Mg3Hg3Se4Te2 (P3m1) by DFT (PBEsol) (remark: without LO-TO splitting) → maximum zone-center phonon frequency (no LO-TO splitting) 277 1/cm
CaAsH (P2_1/m) by hybrid DFT (HSE06) → formation enthalpy -0.76 eV per atom
CaRh3SiGe (P-6m2) by HISS+SOC → near-Fermi-level density of states (DOS, window half-width ≈ 0.2 eV) 0.194 states/eV per atom
Mg6ZnSi (Pm-3) by hybrid DFT (HSE06) → V/N 20.0 Å3/atom
Sr2BN2I (R-3m) by DFT (LDA) (remark: doubtful: it includes the strain energy of another functional's geometry) → formation enthalpy -1.52 eV per atom
GeSc2Se4 (R3m) by hybrid DFT (HSE06) → calculated lowest direct bandgap 1.356 eV
CaPdGa2Pb (I4mm) by HSE03 → K0 60 GPa
PtAg3 (Pm-3m) by MS-PBEl → calculated energy band gap 0.00 eV
CsAgPo (P4/nmm), under biaxial strain of +3% in the (001) plane, other dimensions fixed by PET-MAD-S 1.6 (machine-learned potential) → min. optical phonon freq. at Γ (imag. as negative) 14.69 1/cm
Mg2AgZnHg2 (C2/m) by hybrid DFT (HSE06) → K0 64 GPa
Cs2KAt3 (P-3m1) by DFT (PBEsol) → K0 10 GPa
Ga3SiCN3 (Pm) by SCAN+rVV10 → formation enthalpy -0.62 eV per atom
Nb6PtAg (Pm-3) by PET-OMAD-S (machine-learned potential) → formation enthalpy -0.13 eV per atom
Ba2Cu2CoO2Se2 (I4/mmm) by PET-OMat-S (machine-learned potential) (remark: doubtful: it relaxed to a cell whose proportions differ from the given one's by over 8%) → V/N 18.9 Å3/atom
A15 V3Sn, uniaxial strain ε = -1.5% along [110] by GAM → V/N 15.2 Å3/atom [expt.: unstrained V3Sn (Pm-3n): volume 15.23 Å³/atom (diffraction)]
hexagonal Mn3Ge (P63/mmc), +0.8% biaxial strain in the (0001) plane by r2SCAN-L → total magnetic moment per atom 2.39 μB/atom [expt.: unstrained Mn3Ge (D0_22, I4/mmm): saturation moment per atom 0.23 μB (298 K, composition Mn3.4Ge)]
Ba4AsP (P4/mmm) by DFT (PBEsol) (remark: without LO-TO splitting) → maximum zone-center phonon frequency (no LO-TO splitting) 198 1/cm
TaMoAs2 (Imm2), (100) plane strained biaxially by +1% by DFT (LDA) → V/N 16.4 Å3/atom
Ba3ZrSn2O9 (P-3m1) by hybrid DFT (HSE06) → calculated lowest direct bandgap 4.748 eV
CuMoO4-III (P-1), -1.5% biaxial strain in the (010) plane by PET-OMat-S (machine-learned potential) (remark: not the ground state; without LO-TO splitting) → maximum zone-center phonon frequency (no LO-TO splitting) 805 1/cm
Ti4TaAg3 (P4/mmm) by hybrid DFT (HSE06) → V/N 17.3 Å3/atom
K4Br2IClF4 (Amm2) by DFT (r2SCAN) → D_calc 3.146 g cm⁻³, avg. NN distance rNN 2.487 Å, a-axis lattice constant 5.438 Å, lattice constant b 5.452 Å, lattice parameter c 19.75 Å, mean bond length between the K site and its 5 nearest neighbours 2.710 Å
YFI2 (P6_3/mmc), (11-20) plane strained biaxially by +3% by HSE06+D3 → V/N 30.0 Å3/atom
K2GeBr4 (C2/m) by DFT (r2SCAN) → V/N 32.0 Å3/atom
MnPdNi2 (P4/mmm) by hybrid DFT (HSE06) (remark: doubtful: it relaxed to a cell whose proportions differ from the given one's by over 8%) → near-Fermi-level density of states (DOS, window half-width ≈ 0.2 eV) 0.301 states/eV per atom, spin polarization near the Fermi level -9.92 %, max. atomic spin moment ms 4.250 μ_B
Cs2Na2OIBr (I4mm) by DFT (r2SCAN) → min. optical phonon freq. at Γ (imag. as negative) 32.64 1/cm, average electronic part of the relative permittivity 3.031, direction-averaged n(0) 1.741, ne − no 0.089
InGa3Al2As6 (Cm) by DFT (r2SCAN) → calculated lowest direct bandgap 0.991 eV
Lu2ScSn3O6 (C2/m) by MS-PBEl → near-Fermi-level density of states (DOS, window half-width ≈ 0.4 eV) 0.125 states/eV per atom
NaRuF6 (R-3) by DFT (r2SCAN) (remark: doubtful) → electron band mass 8.55 m_0
InScO3 (Imma) by mBJ → calculated lowest direct bandgap 3.259 eV
BaCo2F6 (P-31m), +1.6% uniaxial strain along [11-20] by r2SCAN0 → total magnetic moment per atom 0.67 μB/atom
CaAuCd3 (I4mm) by r2SCAN+D3(BJ)-ATM → calculated energy band gap 0.00 eV